Compound & Space group & Functional & Mean atomic volume [Å3/atom] & experiment \\
\hline
Li9PN2 & R-3m, No. 166 & r2SCAN+D3(BJ) & 13.4 & - \\
ordered AlP0.5As0.5 & R3m, No. 160 & GFN1-xTB (tight binding) & 21.4 & - \\
rhombohedral perovskite lanthanum aluminate & - & DFT-r2SCAN & 10.9 & volume = 11.05 Å³/atom (diffraction) \\
cubic perovskite cesium tin fluoride & - & SevenNet-0 (machine-learned potential) & 22.1 & CsSnF3 (P21/c): volume = 22.72 Å³/atom (296 K, diffraction) \\
Fe3CoNi2Sn6 & Cmmm, No. 65 & DFT-PBE & 17.9 & - \\
Bi2O2Se & I4/mmm & SevenNet-0 (machine-learned potential) & 19.1 & volume = 18.49 Å³/atom (diffraction) \\
GeSb2Se4 & R3m, No. 160 & rev-vdW-DF2 & 26.0 & - \\
Hf4SnGeSi2O16 & P-4m2 & SevenNet-l3i5 (machine-learned potential) & 11.8 & - \\
TaW5Nb2C6 & Pm, No. 6 & PET-OMat-S (machine-learned potential) & 11.8 & - \\
KLaZrTiO6 & I-4 & MACE-MPA-0 (machine-learned potential) & 13.2 & - \\
KCrS2 & R-3m & DFT-PBEsol & 19.6 & volume = 19.99 Å³/atom (diffraction) \\
ordered HgS0.5Se0.5 & Pmn2_1, No. 31 & DFT-PBEsol & 27.2 & - \\
beta-tin & I4_1/amd, No. 141 & PET-OMAD-S (machine-learned potential) & 26.8 & volume = 27.06 Å³/atom (298 K, diffraction) \\
YSc2AlN4 & Pmm2, No. 25 & PET-OMat-S (machine-learned potential) & 11.8 & - \\
CsH2PO4 & P21/m & DFT-PBE & 15.5 & volume = 14.67 Å³/atom (diffraction) \\
fluorite-type CoSi2 & Fm-3m & DFT-r2SCAN & 12.5 & volume = 12.87 Å³/atom (diffraction) \\